Simulation summary

1. zinc blende AgI: revPBE+D3 lattice constant a 6.479 Å; vs expt.: a = 6.473 Å (sphalerite, 298 K)
2. OsGe2 (space group C2/m): MACE-MPA-0 (a learned potential that was trained on PBE), at its own relaxed structure and not DFT's formation energy -0.09 eV atom⁻¹
3. pyrope (Mg3Al2Si3O12): revPBE+D3 lattice constant a 11.469 Å; vs expt.: a = 11.454 Å (pyrope (garnet), 296 K, X-ray diffraction)
4. KV2O4(IO3)3 (space group Ima2), at the r²SCAN equilibrium geometry: HSE06 with spin-orbit coupling theoretical VBM–CBM gap 2.80 eV
5. Ba4Ru3O10 (space group Cmce): vdW-DF2 formation energy -2.25 eV atom⁻¹
6. beta-CdP2: revPBE ε_s 12.0
7. L12 FeNi3: PBEsol magnetization M 1.19 μB/atom; vs expt.: saturation moment per atom = 1.2 μB (Cu3Au type, ordered, approximate)
8. PtHg2 (space group P4/mmm): AM05 sound velocity, longitudinal 3.12 km/s, transverse speed of sound 1.44 km/s, Debye temperature (Θ_D) 169 K; vs expt.: Debye temperature = 167 K (tetragonal, from two-phase Hg63Pt37 sample, Mössbauer recoil-free fraction)
9. hexagonal La2O3 (space group P-3m1): rVV10 volume 16.9 A^3/atom; vs expt.: La2O3 (Ia-3): volume = 18.62 Å³/atom (diffraction)
10. Zr2Ga (space group I4/mcm): r2SCAN cohesive energy 5.26 eV atom⁻¹
11. TlCr5Se8 (space group C2/m): HSE06+D3 (remark: D3 may have made this false) theoretical VBM–CBM gap 0.78 eV
12. chrysoberyl (BeAl2O4): PET-OMat (a learned potential that was trained on PBE), at its own relaxed structure and not DFT's formation energy -2.96 eV atom⁻¹; vs expt.: formation enthalpy = -2299 kJ/mol (orthorhombic)
13. CsCdAuS2 (space group Cmme): HSE06 lattice constant a 6.779 Å, cell parameter along the b axis 14.201 Å, unit-cell edge length c 6.157 Å; vs expt.: a = 6.583, b = 14.055, c = 6.037 Å (diffraction, on the paper's own axes)
14. ThSi2-type BaGe2 (space group I4_1/amd): SCAN lattice constant a 4.775 Å, unit-cell edge length c 14.784 Å; vs expt.: a = 4.769, c = 14.737 Å (diffraction)
15. beta-NbPt3: vdW-DF2 lattice constant a 5.080 Å, cell parameter along the b axis 5.766 Å, unit-cell edge length c 9.681 Å, beta 100.67 degrees; vs expt.: b = 5.537 Å (on the paper's own axes)
16. hexagonal TbInO3 (space group P6_3cm): HSE06 (remark: 4f levels left out) theoretical VBM–CBM gap 3.56 eV